Simulation summary

Formula  Space group  Method  Volume per atom [Å3/atom]  observed
Sc5Pb4  C2/m  DFT-HSE06  24.2  -
RhCo3Ni2Cu6  I4/mmm  MACE-MPA-0 (machine-learned potential)  11.9  -
MoAl5  P6_322  DFT-r2SCAN  15.1  volume 15.43 Å³/atom (diffraction)
MnPd3Ni4  Immm  DFT-PBEsol  12.4  -